Calculated properties

compound	space group	case	observed	functional	remark	result
Ag2S	Pn-3m	-	Ag2S (α, monoclinic, P21/c): Debye temperature = 70 K	PBE+D3	-	Voigt-Reuss-Hill Poisson ratio ν_VRH 0.492; longitudinal wave velocity of the polycrystalline aggregate 3.195 km/s; aggregate shear-wave velocity VS 0.389 km/s; Debye temperature from elastic constants 44.53 K
In₂SSeTe	No. 160	-	-	PBE+D3(BJ)	-	DOS within ~0.2 eV of EF 0.261 states/eV per atom
InScSTe₂	-	free-standing 2D crystal, +2% equibiaxial in-plane strain	-	HSE06	-	calculated minimum direct band gap 1.860 eV
WMoS2Se2	P-6m2	+3% biaxial strain in the (0001) plane, other dimensions held	-	PBE+D3(BJ)	-	lowest zone-centre optic mode frequency (negative when imaginary) 28.18 cm⁻¹
trigonal LiNbO₃	-	-	formation enthalpy = -1342 kJ/mol (rhombohedral, powder, 298 K, oxide melt solution calorimetry with thermochemical cycle)	MS2	doubtful: it includes the strain energy of another functional's geometry	heat of formation -2.58 eV per atom
ordered Hf₀.₂₅Zr₀.₇₅O₂	No. 121	-	-	HSE06@PBE	-	calculated bandgap energy 6.18 eV
B2 TiRu	Pm-3m	-	volume = 14.42 Å³/atom (diffraction)	PBEsol	-	atomic volume 14.1 Å^3/atom
Ru₂CoNiSi₈	No. 10	-	-	PBE	-	DOS within ~0.4 eV of EF 0.386 states/eV per atom